Calculated properties

Formula	Symmetry	System	Theory	Theoretical Eg [eV]	measured
orthorhombic CdP₂	-	-	hybrid DFT (HSE06)	2.1	CdP2 (P43212): band gap = 2.02 eV (single crystal, 293 K)
MgZnTe2	Pmc21	-1.2% biaxial strain in the (100) plane	hybrid DFT (HSE06)	2.5	-